First-principles data

According to LDA+SOC, θ-TaN (#187) has a calculated band gap of 0.0 eV. When TaN (ε, hexagonal, P-62m) is measured, the band gap is 0 eV (a metal, no gap). According to MACE-MPA-0 (machine-learned potential), Ga1 Ta1 (#123) has a formation energy of -0.1 eV/atom. According to PBE0, Pb2SnHfO6 (P4/mmm) has a calculated band gap of 4.3 eV. At the PET-OMat-S (machine-learned potential) level, rock salt SnP shows a shear modulus (Hill average) of 40.94 GPa, a Young's modulus (Hill average) of 101.7 GPa, an elastic constant C11 of 148.3 GPa, an elastic constant C12 of 24.49 GPa, an elastic constant C44 of 30.85 GPa and a Poisson's ratio (Hill average) of 0.242. According to PBEsol, Co4 Fe3 Pt1 (#65) (+1.2% [001] uniaxial strain) has a longest distance from Pt to its first shell of neighbours of 2.711 Å and a mean transverse strain of -0.454 %. According to PET-OMAD-S (machine-learned potential), TaNbCN (P4/mmm) has a formation energy of -0.9 eV/atom. According to r²SCAN, B2 Os2 Th1 (#70) ((010) biaxial strain, ε = +0.5%) has a calculated band gap of 0.0 eV. At the MACE-MPA-0 (machine-learned potential) level, Bi1 O3 Sc1 (#167) (remark: without LO-TO splitting) shows a highest zone-center phonon of 634 cm-1. According to PBE, ReO3-type WO$_{3}$ has a volume of 14 Å³/atom. Measurements on WO3 (P21/c) find a volume of 13.22 Å³/atom (diffraction). According to PBEsol, Al1 N2 Y1 (#115) has an elastic Debye temperature of 415.8 K. According to PBE, Ir1 O8 Ru3 (#10) (+1.5% [100]/[001] shear strain) has a density of states within about 0.4 eV of the Fermi level of 0.606 states/eV per atom, an energy relative to the unstrained cell of 1.599 meV/atom and a shear stress of 3.195 GPa. According to r²SCAN, Ba3 Fe1 Ni1 O6 (#167) has a magnetic moment of 0.4 μB/atom. According to PBEsol, Al2 Ga1 In1 N4 (#111) ((001) biaxial strain, ε = -0.5%) has a lattice constant a of 4.539 Å, a lattice constant c of 4.573 Å, a density of 5.192 g/cm³, a mean distance to the nearest neighbour of 1.942 Å, a shortest distance from Al to its first shell of neighbours of 1.909 Å and a longest distance from Al to its first shell of neighbours of 1.909 Å. According to HSEsol, Bi2 Fe1 O6 Sc1 (#146) (remark: not the ground state) has a largest spin moment on one atom of 3.971 μB. At the LDA level, a free-standing 2D crystal of Hf1 Nb1 S1 Se1 Te2 (uniaxial ΔL/L$_{0}$ = +4.8% along the in-plane direction orthogonal to a shortest lattice vector) shows a work function of 5.0 eV. According to r²SCAN, Cd1 Se3 Zn2 (#156) (17% unlike-species pairs, P3m1 ordering) has a formation energy of -0.8 eV/atom. According to PBE, TlSrWNbO6 (F-43m) has a formation energy of -2.3 eV/atom. At the PBE+D3 level, In2SeS (P-6m2) shows an electron effective mass of 0.10 m_e. At the PBEsol level, ordered Al$_{1.5}$Ga$_{0.5}$O$_{3}$ (#8) ((010) biaxial strain, ε = -1.5%) shows an electron effective mass of 0.35 m_e. At the PBEsol level, Au1 Ga1 Sc1 Y1 (#215) shows a lattice constant a of 6.896 Å, a density of 8.114 g/cm³, a mean distance to the nearest neighbour of 2.951 Å, a shortest distance from Y to its first shell of neighbours of 2.944 Å and a longest distance from Y to its first shell of neighbours of 3.028 Å. At the PBE level, D022 TaAl$_{3}$ shows a density of states within about 0.2 eV of the Fermi level of 0.155 states/eV per atom and a mean Fermi velocity of 3.497 10⁵ m/s. At the PBE0 level, SrCaTi2O6 (Cmcm) (+2% biaxial strain in the (001) plane, other dimensions held) shows a calculated smallest direct gap of 4.109 eV. At the PBEsol level, gamma-Mg$_{2}$SiO$_{4}$ (remark: without LO-TO splitting) shows a highest zone-center phonon of 810 cm-1. Measurements on it find a highest zone-centre phonon of 837 cm⁻¹ (spinel, powder, micro-Raman). At the PBE level, a free-standing 2D crystal of Se2 V1 shows a mean distance to the nearest neighbour of 2.506 Å, a height between the outermost atoms of 3.200 Å, a lattice constant a of 3.341 Å and a mean distance from the V site to its 6 nearest neighbours of 2.506 Å. At the PBEsol level, a free-standing 2D crystal of Mo1 Se2 (+1% in-plane biaxial strain) shows an energy relative to the unstrained cell of 2.636 meV/atom and a mean in-plane stress, positive in tension of 1.387 N/m. According to SevenNet-l3i5 (machine-learned potential), ordered In$_{0.5}$Ga$_{0.5}$N (#8) (+0.5% [001] uniaxial strain) has an energy relative to the unstrained cell of 0.179 meV/atom and a uniaxial stress, positive in tension of 0.828 GPa. According to PBE, TaMo (Pm-3m) (+1.5% biaxial strain in the (111) plane, other dimensions held) has a density of states within about 0.2 eV of the Fermi level of 0.677 states/eV per atom, a mean Fermi velocity of 7.058 10⁵ m/s, an energy relative to the unstrained cell of 11.04 meV/atom and a mean in-plane stress, positive in tension of 6.939 GPa. According to r²SCAN, C1 Cr3 N4 Ta2 (#156) has a magnetic moment of 0.2 μB/atom. According to PBEsol, MnFePtPd (P4mm) has a volume of 14 Å³/atom. At the PBEsol level, Zn2SSe (P3m1) shows a calculated band gap of 1.5 eV. According to AM05, ordered Mg$_{0.5}$Zn$_{0.5}$ (#221) (with the lattice vectors of AgZn) has a density of states within about 0.2 eV of the Fermi level of 0.293 states/eV per atom and a mean Fermi velocity of 12.62 10⁵ m/s. At the LDA level, Bi1 Ge1 Sb1 Te4 (#160) ((0001) biaxial strain, ε = -1.5%) shows an energy relative to the unstrained cell of 3.471 meV/atom and a mean in-plane stress, positive in tension of -1.238 GPa.